First-principles data

Task: estimate the MACE-MPA-0 (machine-learned potential) result for PbSi$_4$O$_9$ (No. 5) (remark: without LO-TO splitting).
Answer: ω$_{max}$(Γ) 1010 1/cm

Q: What does GFN1-xTB (tight binding) give for CdPb$_4$Te$_2$Se$_3$ (No. 8)?
A: The lowest Γ-point phonon frequency excluding acoustic modes (imaginary reported as negative) is -37.10 1/cm.

Task: estimate the SOGGA result for Pb$_3$Sc$_2$Cr$_2$As$_2$O$_5$ (No. 139).
Answer: net magnetic moment μ 0.00 μB per atom

Q: What does HSE06 hybrid DFT give for IrPdSi (No. 129) (remark: doubtful: it includes the strain energy of another functional's geometry)?
A: The formation energy per atom is -0.47 eV per atom.

Task: estimate the TPSS result for Ta2PdSb3 (P-4m2).
Answer: volume 20.3 Å³ per atom

Task: estimate the r2SCAN+rVV10 result for tetragonal PbO ([100] axis strained uniaxially by -1%).
Answer: total energy per atom referenced to zero strain 0.009 meV per atom and longitudinal stress in uniaxial tension (+) or compression (−) -0.006 GPa

Task: estimate the r2SCAN meta-GGA result for LaCoGe3 (I4mm) (-1% biaxial strain in the (001) plane).
Answer: average DOS within approximately ±0.2 eV of the Fermi level 0.341 states/eV per atom, total energy per atom referenced to zero strain 2.565 meV per atom and average of the two in-plane principal stresses (tension taken as positive) -2.159 GPa

Task: estimate the DFT (PBEsol) result for HfCoGa$_2$ (No. 63).
Answer: lowest Γ-point phonon frequency excluding acoustic modes (imaginary reported as negative) 97.09 1/cm

Q: What does MACE-MPA-0 (machine-learned potential) give for Hf$_2$Pt$_3$Cu$_3$ (No. 47)?
A: The lowest Γ-point phonon frequency excluding acoustic modes (imaginary reported as negative) is 70.06 1/cm.

Q: What does r2SCAN meta-GGA give for tetragonal AgInSe$_2$ ([001] axis strained uniaxially by +0.8%)?
A: The volume is 28.1 Å³ per atom.
In experiments on unstrained AgInSe2 (I-42d), the volume is 27.00 Å³/atom (diffraction).

Task: estimate the DFT (PBEsol) result for FeNi$_2$Ga (No. 139) (keeping the FePt$_2$Ga lattice).
Answer: average DOS within approximately ±0.2 eV of the Fermi level 1.071 states/eV per atom, average electron speed at the Fermi level 2.403 10⁵ m/s, spin polarization around the Fermi energy -55.34 %, highest spin magnetic moment among all atomic sites 2.925 Bohr magnetons, MCA energy (positive for easy-axis anisotropy) 0.019 meV per atom and E$_{MCA}$/V (easy axis positive) 0.224 MJ/m³

Q: What does HSE06 hybrid DFT give for KAlSe$_2$ (No. 140) (remark: doubtful: it includes the strain energy of another functional's geometry)?
A: The formation energy per atom is -1.26 eV per atom.

Q: What does HSE06 hybrid DFT give for CdZrF$_6$ (No. 163) (-0.5% (0001) biaxial strain)?
A: The computed bandgap is 8.09 eV.

Task: estimate the PET-OMat-S (machine-learned potential) result for Y$_2$Hf$_3$ScRh$_6$ (No. 107) (remark: without LO-TO splitting).
Answer: ω$_{max}$(Γ) 235 1/cm

Q: What does DFT-LDA give for In$_3$Au$_2$Co$_2$Sb$_3$ (No. 156)?
A: The average DOS within approximately ±0.2 eV of the Fermi level is 0.591 states/eV per atom.

Q: What does DFT (PBEsol) give for Cs$_2$CrBr$_6$ (No. 225) ([110] axis strained uniaxially by +1%)?
A: The average DOS within approximately ±0.2 eV of the Fermi level is 1.177 states/eV per atom, the spin polarization around the Fermi energy is 67.55 %, the highest spin magnetic moment among all atomic sites is 2.195 Bohr magnetons, the total energy per atom referenced to zero strain is 0.111 meV per atom and the longitudinal stress in uniaxial tension (+) or compression (−) is 0.111 GPa.